When unstrained Ba3MgNb2O9 (P-3m1) is measured, the volume is 13.64 Å³/atom (diffraction). According to DFT-r2SCAN, Ba3MgNb2O9 [P-3m1] (-3.6% uniaxial strain along [0001]) has a volume of 13.4 Å³ per atom.

According to PET-OMAD-S (machine-learned potential), TaNbO5 [Pm] (-0.8% biaxial strain in the (001) plane) has a volume of 13.6 Å³ per atom.

According to DFT-PBEsol, Ba2ZrPbO6 [P4/mmm] (-1% uniaxial strain along [001]) has a volume of 15.0 Å³ per atom.

In the lab, unstrained GeO2 (P42/mnm) shows a volume of 9.26 Å³/atom (diffraction). At the MACE-MPA-0 (machine-learned potential) level, alpha-cristobalite GeO2 [P41212] (+2% biaxial strain in the (001) plane) shows a volume of 16.6 Å³ per atom.

At the vdW-DF2 level, InB2N3 [R-3c] shows a volume of 12.5 Å³ per atom.

According to DFT-PBEsol, InAl4N5 [R-3m] (-0.75% biaxial strain in the (0001) plane) has a volume of 9.0 Å³ per atom.

According to MACE-MPA-0 (machine-learned potential), ZrHf2O6 [C222] has a volume of 25.5 Å³ per atom.

At the DFT-PBEsol level, ThPd2Ge2 [I4/mmm] shows a volume of 18.5 Å³ per atom.

At the SevenNet-l3i5 (machine-learned potential) level, ZnHfO3 [R3c] shows a volume of 11.9 Å³ per atom.

When ScAlO3 (Pnma) is measured, the volume is 9.30 Å³/atom (293 K, diffraction). At the DFT-PBEsol level, ScAlO3 [C2/m] shows a volume of 11.2 Å³ per atom.

At the PET-MAD-S 1.6 (machine-learned potential) level, Mg2ZnO3 [P-3m1] shows a volume of 9.5 Å³ per atom.

In experiments on unstrained TiO2 (P42/mnm), the volume is 10.41 Å³/atom (diffraction). According to Buckingham (force field), alpha-PbO2-type TiO2 (-3% uniaxial strain along [010]) has a volume of 9.9 Å³ per atom.